First-principles data

Calculations on trigonal Ga₃Al₃P₅As (space group P3m1) (under biaxial strain of -0.5% in the (0001) plane) with RPBE yield an electron band mass of 0.33 m_0. With DFT (PBE), we obtain for tetragonal ordered Ge₀.₅Si₂.₅N₄ (space group I-4) (under biaxial strain of +1.6% in the (001) plane) a mean biaxial stress (tension positive) of 5.540 GPa. Calculations on HfSSe (space group P3m1) (+2% biaxial strain in the (0001) plane, other dimensions held) with GW (G₀W₀@PBE) yield a calculated minimum direct band gap of 2.551 eV. With vdW-DF-cx, we obtain for cubic Cs₂CuF₆ (space group Fm-3m) (uniaxially strained by -1% along [111]) a net spin moment of 0.00 μB/atom. With PBE+D3(BJ), we obtain for Sb2Se3 (space group Pnma) an atomic volume of 26.3 Å^3/atom. When Sb2Se3 (Pnma) is measured, the volume is 27.09 Å³/atom (diffraction). With HSE06 hybrid DFT, we obtain for tetragonal Cd₂HgSe₃ (space group I-4m2) a calculated bandgap energy of 0.62 eV. With HSEsol, we obtain for MgHfO3 (space group R3c) a calculated minimum direct band gap of 6.740 eV. With DFT (PBE), we obtain for orthorhombic HfZrSn₂O₈ (space group Pmmm) a formation energy of -2.51 eV atom⁻¹.